Simulation summary

At the r²SCAN+D3(BJ) level, RuBi4Br2 in I4/m, tetragonal (under biaxial strain of +1% in the (110) plane) (remark: doubtful: the cells may differ in a second way, such as a distortion that only some of them made, so their differences needn't come from the stated change) shows a ρ of 8.238 g cm⁻³ and a (110) out-of-plane strain of -1.315 %.

At the rMS-RPBEl level, Ti2Nb2Ge3 in R-3m (remark: doubtful: the average over energy may be far from the value at the Fermi level itself, and can even change the other way) shows an electronic density of states near the Fermi level (within about 0.2 eV) of 0.367 states/eV per atom.

At the PBEsol level, Zr6AuSn in Pm-3, cubic shows a V/N of 20.8 Å³ per atom.

At the PBEsol level, NiCu4Ag2In2 in C2/m, monoclinic shows an electronic density of states near the Fermi level (within about 0.2 eV) of 0.364 states/eV per atom.

According to WC, FePt6Au in P4/mmm has a computed E_gap of 0.00 eV.

At the vdW-DF-C09 level, Ti4CrC2N3 in R3m shows an electronic density of states near the Fermi level (within about 0.2 eV) of 0.269 states/eV per atom, a degree of spin polarisation around E_F of -10.49 % and a highest spin moment of any atom of 2.144 μ_B.

According to PBEsol, Cd4STe3 in P3m1, trigonal has a K_0 of 44 GPa.

According to GW (G0W0 from HSE06), Mg4SSe2Te in Fmm2, orthorhombic has a computed E_gap of 4.07 eV.

At the SG4 level, Zr4Nb5 in P-3m1, trigonal shows a V/N of 19.4 Å³ per atom.

Measurements on Cu3AsSe4 (I-42m) find a shear modulus of 25.2 GPa (298 K, ultrasound), a Young's modulus of 70 GPa (298 K) and a longitudinal speed of sound of 3.5 km/s (298 K, ultrasound). At the PET-MAD-S 1.6 (machine-learned potential) level, Cu3AsSe4 in Pc shows a Hill-averaged shear modulus G_H of 13.74 GPa, an isotropic Young's modulus in the Voigt–Reuss–Hill (VRH) scheme of 37.22 GPa, a maximum zone-centre vibrational frequency of the computational cell of 226.5 cm^-1, an energy difference ΔE with respect to the I-42m ordered configuration of 51.31 meV atom⁻¹, a Poisson's ratio (Voigt–Reuss–Hill average) of 0.355 and an isotropic aggregate V_P of 3.288 km s⁻¹.

At the OFR2 level, CoAsS in Pmn21, orthorhombic shows a reflectance at 589 nm of 50.12 %, a refractive index n (λ = 589 nm) of 4.944, an imaginary part of the refractive index at 589 nm of 2.077, a refractive index n (λ = 193 nm) of 1.302 and an imaginary part of the refractive index at 193 nm of 1.878.

According to HSE06, Ti8SnGeN4O2 in Imm2 (-1.2% biaxial strain in the (001) plane) has a computed E_gap of 0.00 eV.

At the HSE06 level, Pb2CdSnTe4 in R3m, rhombohedral (pressure: 0.5 GPa) shows a computed direct gap E_g,dir of 0.941 eV.

At the r2SCAN level, K3RbHgP2 in R3m, rhombohedral shows an enthalpy of formation of -0.48 eV per atom.

According to PBEsol+DMFT, V7Ru in I4/mmm, tetragonal (under uniaxial strain of -4.5% in the [001] direction) has a largest local d moment surviving at long times in the paramagnet of 0.290 μ_B, a largest equal-time local magnetic moment of any d shell of 1.898 μ_B and a mass enhancement m*/m of 1.262.

At the HSE06 level, K2ZrCu2S4 in C2/m, monoclinic shows a computed E_gap of 0.93 eV.

According to PBEsol, Ca2Rh3P in R-3m has an electronic density of states near the Fermi level (within about 0.2 eV) of 0.512 states/eV per atom.

Measurements on PdIn (Pm-3m) find a formation enthalpy of -122.8 kJ/mol (powder, 320 K, liquid-tin solution calorimetry). At the LDA level, B2 PdIn (remark: doubtful: it includes the strain energy of another functional's geometry) shows an enthalpy of formation of -0.53 eV per atom.

At the LMBJ level, high tridymite (SiO2) ([1-100]–[0001] shear strain: +3.6%) (remark: doubtful) shows a hole effective mass m_h* harmonically averaged over directions of 1.947 m0.

At the r2SCAN level, Mo4Cu3O12 in Im-3 shows an a-axis length of 7.441 Å, a ρ of 6.179 g cm⁻³ and a mean nearest-neighbor separation of 1.969 Å.

According to PBEsol, CsCrTe2 in R3m (-0.5% biaxial strain in the (0001) plane) has a V/N of 30.9 Å³ per atom.

According to PBEsol, SrPtS2O in Cmcm, orthorhombic has a lowest zone-centre optic mode frequency (negative when imaginary) of -133.6 cm^-1.

According to r2SCAN, NiIr2Cu5 in Pmmm, orthorhombic (lattice fixed to that of NiAg2Cu5) has a mean nearest-neighbor separation of 2.602 Å and an average of the 12 shortest interatomic distances from the Ir site of 2.631 Å.

At the r2SCAN level, VRhPtPd in P4mm, tetragonal shows an electronic density of states near the Fermi level (within about 0.4 eV) of 0.908 states/eV per atom.